{"compound": "Sb2SrV", "space_group": "R-3m, No. 166", "method": "DFT-r2SCAN", "density [g/cc]": 5.668, "average nearest-neighbor distance ⟨dNN⟩ [Å]": 2.931, "unit-cell edge length a [Å]": 4.190, "c [Å]": 22.09, "average distance from the V site to its 6 nearest neighbors [Å]": 2.804}
{"compound": "CoFe4Ni3", "space_group": "P4mm, No. 99", "system": "+2% biaxial strain parallel to (100)", "method": "MEAM (force field)", "strain-induced change in total energy [meV per atom]": 9.378, "mean biaxial stress (tension positive) [GPa]": 6.390}
{"compound": "Al2NiSr", "space_group": "Cmcm, No. 63", "method": "PBEsol+SOC", "calculated band gap [eV]": 0.00}
{"compound": "TaHf7N4", "space_group": "P3m1", "system": "on the lattice of TaNb7N4", "method": "DFT-r2SCAN", "electronic density of states near the Fermi level (within about 0.4 eV) [states/eV per atom]": 0.521}
{"compound": "GaLuO3", "space_group": "Pm-3m, No. 221", "method": "vdW-DF-C09", "compression modulus [GPa]": 198}
{"compound": "La2STeH2", "space_group": "P-3m1", "system": "+1% uniaxial strain along [1-100]", "method": "evGW0@r2SCAN", "calculated band gap [eV]": 3.19}
{"compound": "Al3NiPtRh", "space_group": "P4mm, No. 99", "method": "r2SCAN+SOC", "calculated band gap [eV]": 0.00}
{"compound": "ClLi4N", "space_group": "R-3m, No. 166", "system": "-1.5% biaxial strain parallel to (10-10)", "method": "WC", "volume [Å^3/atom]": 12.4}
{"compound": "CCdMnSc2", "space_group": "P4/mmm, No. 123", "method": "DFT-r2SCAN", "remark": "not the ground state; doubtful", "volume [Å^3/atom]": 15.9}
{"compound": "CoN5Zr4", "space_group": "I4/m, No. 87", "system": "AFM, alternating (001) planes", "method": "HISS", "electronic density of states near the Fermi level (within about 0.4 eV) [states/eV per atom]": 0.192, "largest atomic spin magnetic moment [μ_B]": 2.030}
{"compound": "BaH6Te", "space_group": "C2, No. 5", "method": "DFT-r2SCAN", "electron band mass [m0]": 0.32}
{"compound": "CrFe2MoTi4", "space_group": "P4/mmm, No. 123", "method": "DFT-r2SCAN", "remark": "doubtful: the cells may be in different spin or electronic states, so their differences needn't come from the stated change", "E_f [eV atom⁻¹]": -0.02}
{"compound": "NiGe2P3", "space_group": "Cm", "method": "PET-OMat-S (machine-learned potential)", "volume [Å^3/atom]": 19.0}
{"compound": "InK2O4Sc", "space_group": "P-6m2, No. 187", "method": "DFT-HSE06", "calculated band gap [eV]": 4.01}
{"compound": "Ta3Mn8Mg", "space_group": "P3m1", "system": "on the lattice of Ta3Mn8Zn", "method": "HSEsol", "electronic density of states near the Fermi level (within about 0.4 eV) [states/eV per atom]": 0.440, "spin polarization P close to the Fermi level [%]": -2.38, "largest atomic spin magnetic moment [μ_B]": 2.720}
{"compound": "NbAl3", "space_group": "Pm-3m", "method": "DFT-r2SCAN", "E_f [eV atom⁻¹]": -0.32, "observed": "NbAl3 (I4/mmm): formation enthalpy = -28.4 kcal/mol, or -0.308 eV/atom (298 K)"}
{"compound": "Pb7Se5Te2", "space_group": "R3m, No. 160", "method": "PET-OMAD-S (machine-learned potential)", "remark": "without LO-TO splitting", "top zone-centre optical mode [cm⁻¹]": 164}
{"compound": "TaVCo3Cu", "space_group": "R3m", "method": "DFT-r2SCAN", "remark": "doubtful: the cells may be in different spin or electronic states, so their differences needn't come from the stated change", "density [g/cc]": 10.88, "average nearest-neighbor distance ⟨dNN⟩ [Å]": 2.419, "unit-cell edge length a [Å]": 4.716, "c [Å]": 11.22, "average distance from the V site to its 16 nearest neighbors [Å]": 2.771}
{"compound": "HfPtS8Sn2", "space_group": "P3m1, No. 156", "method": "DFT-r2SCAN", "calculated band gap [eV]": 1.09}
{"compound": "AlYZn", "space_group": "P63/mmc, No. 194", "method": "TM", "electronic density of states near the Fermi level (within about 0.4 eV) [states/eV per atom]": 0.564}
{"compound": "Ni2Pd5Sb", "space_group": "I4/mmm, No. 139", "method": "PET-OMat-S (machine-learned potential)", "compression modulus [GPa]": 158}
{"compound": "Hf4MoSi3", "space_group": "I4/mcm", "system": "-0.8% biaxial strain in the (110) plane", "method": "DFT-r2SCAN", "unit-cell edge length a [Å]": 10.27, "c [Å]": 5.146, "density [g/cc]": 10.94, "average nearest-neighbor distance ⟨dNN⟩ [Å]": 2.648, "minimum first-shell distance around Hf [Å]": 2.707, "longest Hf–neighbour distance in the first coordination sphere [Å]": 3.399}
{"compound": "FeMnPd2", "space_group": "I4/mmm, No. 139", "method": "DFT-r2SCAN", "remark": "not the ground state", "compression modulus [GPa]": 155}
{"compound": "CaZnSSe", "space_group": "P63mc", "method": "vdW-DF-C09", "volume [Å^3/atom]": 26.8}
{"compound": "Fe5Sn", "space_group": "P-3m1, No. 164", "system": "-4.5% biaxial strain parallel to (0001)", "method": "DFT-PBEsol", "remark": "doubtful", "strain-induced change in total energy [meV per atom]": 64.12}
{"compound": "Al5CuNi4", "space_group": "P3m1, No. 156", "system": "under 2 GPa", "method": "DFT-PBEsol", "electronic density of states near the Fermi level (within about 0.2 eV) [states/eV per atom]": 0.512}
{"compound": "AgCl4Li3", "space_group": "R3m, No. 160", "method": "DFT-PBEsol", "C13 [GPa]": 21.56, "C33 [GPa]": 45.60, "C44 [GPa]": 5.28, "isotropic Poisson ratio (VRH)": 0.397, "longitudinal sound speed in the polycrystalline material [km s⁻¹]": 3.617, "speed of sound (shear waves, polycrystal) [km s⁻¹]": 1.496}
{"compound": "Eu3ScPt4", "space_group": "P4/mmm", "method": "DFT-HSE06", "calculated band gap [eV]": 0.00}
{"compound": "CO2", "space_group": "Pbcn, No. 60", "method": "HSE06+D3", "volume [Å^3/atom]": 15.5, "observed": "CO2 (Pa-3): volume = 14.82 Å³/atom (150 K, diffraction)"}
{"compound": "AgK5O2Se", "space_group": "P4/mmm, No. 123", "system": "uniaxially strained by -1% along [001]", "method": "DFT-PBEsol", "electron band mass [m0]": 0.55}
{"compound": "Mo5TaTi2", "space_group": "P42/mmc, No. 131", "method": "DFT-PBEsol", "volume [Å^3/atom]": 15.5}
{"compound": "As2Se3", "space_group": "C2/m, No. 12", "system": "under 4.5 GPa", "method": "r2SCAN+D3(BJ)", "electron band mass [m0]": 0.20, "observed": "As2Se3 (phase not stated) at ambient pressure: electron mass = 0.36 m_e"}